Simulation summary

formula & symmetry & case & observed & method & remark & V/N [Å3/atom] \\
\hline
Be4SO3 & Amm2, no. 38 & - & - & r2SCAN meta-GGA & - & 9 \\
Ni2Te & Cmcm, no. 63 & +1.5% biaxial strain in the (010) plane & - & r2SCAN+rVV10 & - & 17 \\
ZnB2O4 & C2/c, no. 15 & - & - & MS-B86bl & - & 9 \\
CuPdLa2Ge2 & P-6m2, no. 187 & - & - & r2SCAN+SOC & - & 23 \\
BiPt2Sc2Sb & P-4m2, no. 115 & - & - & DFT (PBEsol) & - & 22 \\
Sc2ZnSi2 & P4/mbm & - & - & MACE-MPA-0 (machine-learned potential) & - & 17 \\
ZnMg2O3 & Immm, no. 71 & +1.6% uniaxial strain along [001] & - & PET-OMat-S (machine-learned potential) & - & 10 \\
L12 Rh3Zr & Pm-3m, no. 221 & +2.4% biaxial strain in the (111) plane & unstrained Rh3Zr (Pm-3m): volume 15.06 Å³/atom (diffraction) & SCAN & - & 15 \\
Hf2TiPt9 & P-3m1 & -2.25% biaxial strain in the (0001) plane & - & HSE06 hybrid DFT & - & 15 \\
MgZr2Sc & I-4m2, no. 119 & - & - & r2SCAN meta-GGA & - & 23 \\
ordered Sc0.5In0.5N & P4mm, no. 99 & - & - & PET-OMat-S (machine-learned potential) & - & 12 \\
GaIrRuMg & F-43m, no. 216 & - & - & r2SCAN+SOC & - & 14 \\
BaCN2 & R-3m, no. 166 & +1% biaxial strain in the (0001) plane & - & HSE06 hybrid DFT & - & 21 \\
CoAsO4 & C2/m, no. 12 & at 2 GPa & - & MACE-MPA-0+D3(BJ) (machine-learned potential) & - & 10 \\
ZrHf2Sc9 & Immm, no. 71 & - & - & MACE-MPA-0 (machine-learned potential) & - & 24 \\
MoPt2-type Pt2W & - & +1% biaxial strain in the (001) plane & - & r2SCAN+D3(BJ)-ATM & - & 15 \\
SrTe3 & P4/mbm, no. 127 & - & - & PET-OMat-S (machine-learned potential) & doubtful: the cell's symmetry or starting geometry may have kept it from a lower structure & 33 \\
GaCuAg & P-6m2, no. 187 & - & - & r2SCAN+D3(BJ) & - & 14 \\
MnFeAl & Fmm2 & - & - & r2SCAN meta-GGA & doubtful: it relaxed to a cell whose proportions differ from the given one's by over 8% & 13 \\
NaI2 & C2/m, no. 12 & - & - & DFT (PBEsol) & - & 38 \\
MgSr5Se6 & C2/m, no. 12 & - & - & r2SCAN meta-GGA & - & 29 \\
AlGa3N2As2 & Cmm2, no. 35 & - & - & DFT (PBEsol) & - & 16 \\
Zr2Ti2BiSb & I4mm & - & - & DFT (PBEsol) & - & 21 \\
RhAlTi2 & P4/mmm, no. 123 & - & - & DFT-LDA & - & 14 \\